Task: estimate the LDA result for sodalite-type MgO.
Answer: static permittivity 4.5
When MgO (Fm-3m) is measured, the static permittivity is 9.8 (at 10 GHz).

Task: estimate the GGA-PBEsol result for SiGeN2O (P21, monoclinic) (ε_biax = -1% in the (100) plane).
Answer: static permittivity 6.8

Q: What does GGA-PBEsol give for SnNa2TeO6 (R-3, rhombohedral) (remark: doubtful)?
A: The static permittivity is 26.3.

Q: What does GGA-PBEsol give for AlN (F-43m) (+0.8% biaxial strain in the (001) plane)?
A: The static permittivity is 8.6.
Experimentally, AlN (F-43m) has a static permittivity of 8.07 (film, from the ellipsometric dielectric function).